First-principles data

Formula	Space group	experiment	Theory	Calculated band gap [eV]
hexagonal BaBr₂	P6̄2m, hexagonal	-	HSE06	4.93
LiClO₄	Pna2₁, orthorhombic	-	r2SCAN	7.01
Cs2CaSiTe4	I-42m	-	DD-r2SCANH with spin-orbit coupling	2.78
CsCl-type AgCl	-	AgCl (Fm-3m): band gap = 3.25 eV (4.2 K, optical absorption)	HSE06	2.02
LaScGeH	I4/mmm	-	PBEsol	0.00
K₃Na₃(NO₂)Br₅	P1, triclinic	-	r2SCAN	3.14
ordered BiI₂.₅Cl₀.₅	P1, triclinic	-	HSE06	3.11
CaTcSi	P4/nmm, tetragonal	-	r2SCAN+rVV10	0.00
RbLiTeO₃	R3m, rhombohedral	-	HSE06	3.95
Zn₂SeBr₂	P4̄m2, tetragonal	-	DD-RSH-CAM with spin-orbit coupling	4.28
Ba₃Nb₆Si₄O₂₆	P6̄2m, hexagonal	-	HSE06	3.87
BiCl₃	Pnnm, orthorhombic	-	HSE06	3.75
HgPtS₂	C2/m, monoclinic	-	HSE06 with spin-orbit coupling	1.69
Na2O	P42/mnm	-	r2SCAN	1.56
OsPb₂H₆	Fm3̄m, cubic	-	G0W0 with spin-orbit coupling	1.70
BaSbSe₂I	P2₁2₁2₁, orthorhombic	-	r2SCAN+rVV10	1.62